We ran HSE06 on Ti-site Mn (site 2 of 2) in Ti₈GaC₄ in C2/m, no. 12 (1-in-16 replacement) and found that its mean density of states in a window of roughly ±0.4 eV centred on E_F is 0.408 states/eV per atom.
We ran PBEsol on the (001) surface of GdP5 in P21/m (15.5 Å film) and found that its average distance from each atom to its closest neighbor is 2.269 angstrom.
We ran HSEsol on Mn substituting for Si in stannite Cu2HgSiTe4 in I-42m (1 in 4) (remark: doubtful: the moment doesn't fit the electron count, so bands are partly filled on this k-mesh) and found that its calculated max. energy gap near E_F is 0.307 eV, its calculated energy separation between the highest filled and lowest empty states is 0.000 eV, its total magnetic moment per cell is 3.75 Bohr magnetons and its largest local magnetic moment (spin contribution) is 4.306 Bohr magnetons.
We ran HSE06 on YHfP₂ in R-3m, no. 166 and found that its calculated band gap is 0.00 eV.
We ran r2SCAN on Hf₂MnCo₃ in R-3m, no. 166 (remark: doubtful) and found that its atomic volume is 14.1 Å³/atom.
When a (100) film of Au2Cu8Si (about 13 Å thick (on the ordered crystal's own axes), with Ag for the outermost Au) is calculated with PBEsol, the work function Φ is 4.28 eV.
When CdSn3Te4 in P4/mmm is calculated with PBEsol (remark: without LO-TO splitting), the maximum zone-center phonon frequency (no LO-TO splitting) is 113 cm-1.
When Li-site Cu in Li₃SrTa₄O₁₂ in Im-3, no. 204 (1-in-6 replacement) is calculated with PET-OMat-S (machine-learned potential), the substitution energy is 3.54 eV.
We ran r2SCAN on a neutral missing vanadium atom in V₂TaNbO₈ in Immm, no. 71 (cell size N_atoms = 36) and found that its mean density of states in a window of roughly ±0.4 eV centred on E_F is 0.215 states/eV per atom, its electron spin polarization in an energy window around E_F is 98.99 %, its total magnetic moment per cell is 7 Bohr magnetons and its largest local magnetic moment (spin contribution) is 1.457 Bohr magnetons.
We ran PBEsol on the (110) face of LaYRuCu in F-43m, no. 216 (12.2 Å thick layer) and found that its work function Φ is 3.06 eV.
When SrGeF6 in R-3m is calculated with PBEsol (remark: without LO-TO splitting), the maximum zone-center phonon frequency (no LO-TO splitting) is 633 cm-1.
We ran optB88-vdW on the (110) face of Ti₄RhAg in P4/mmm, no. 123 (6.4 Å thick layer) (remark: doubtful: it includes the strain energy of another functional's geometry) and found that its surface energy per unit area is 2.26 J m⁻².
When K₂Ir₂Te₃Se in Cm, no. 8 is calculated with PBEsol (remark: doubtful), the electron band mass is 0.25 m0.
We ran PBEsol on Mg-site Na in AlB2-type MgB₂ in P6/mmm, no. 191 (1-in-8 replacement) and found that its substitution energy is 1.79 eV.
When the (11-20) face of anti-CdCl2-type Y₂C (7.1 Å thick layer) is calculated with SG4, the work function Φ is 2.69 eV. Experiment gives Y2C (R-3m) a work function of 2.9 eV (polycrystal, photoelectron spectroscopy).
We ran SOGGA on a (001) film of ScHfAg (about 12 Å thick ({001} on the underlying tetragonal axes), with Li for the outermost Sc) and found that its calculated band gap is 0.00 eV.